orthorhombic K₂VI₃F (space group No. 71) / GGA-PBEsol / mean atomic volume 31 Å³/atom
tetragonal CdCu₂Zn₄ (space group No. 139) / r²SCAN / mean atomic volume 14 Å³/atom
orthorhombic La₅YSnSiC₂ (space group No. 71) / vdW-DF3-opt1 / mean atomic volume 26 Å³/atom
orthorhombic CaPdO₃ (space group No. 63) / GGA-PBEsol / mean atomic volume 11 Å³/atom
Ag2CdPbTe4 (space group I-42m) / r²SCAN / mean atomic volume 35 Å³/atom
AlGaSnI6 (space group R3), +1% uniaxial strain along [1-100] / LDA / mean atomic volume 36 Å³/atom
tetragonal LaYV₂O₈ (space group No. 82) / SevenNet-0 (machine-learned potential) / mean atomic volume 13 Å³/atom
L10 AuCu, -0.8% uniaxial strain along [001] / HSE / mean atomic volume 15 Å³/atom; vs experimental value: unstrained AuCu (P4/mmm): volume 14.39 Å³/atom (diffraction)
tetragonal Ca₂CoPtN (space group No. 123) / GGA-PBEsol / mean atomic volume 17 Å³/atom
orthorhombic ordered Cd₀.₂Zn₀.₈S₀.₈Se₀.₂ (space group No. 44) / r²SCAN / mean atomic volume 21 Å³/atom
monoclinic WSn₃S₅Se₃ (space group No. 6) / rVV10 / mean atomic volume 24 Å³/atom
rhombohedral CaIrGe₂ (space group No. 166) / optB86b-vdW+U / mean atomic volume 19 Å³/atom
Ca2Y2AgAuTe6 (space group Amm2), -2% biaxial strain in the (001) plane / r²SCAN / mean atomic volume 29 Å³/atom
ScZrV2P2 (space group I4mm) / r²SCAN / mean atomic volume 15 Å³/atom
tetragonal Nb₅Fe (space group No. 123), +1.6% biaxial strain in the (001) plane / LDA / mean atomic volume 16 Å³/atom
Sr3Hf2PbO9 (space group P-3m1) / LDA / mean atomic volume 14 Å³/atom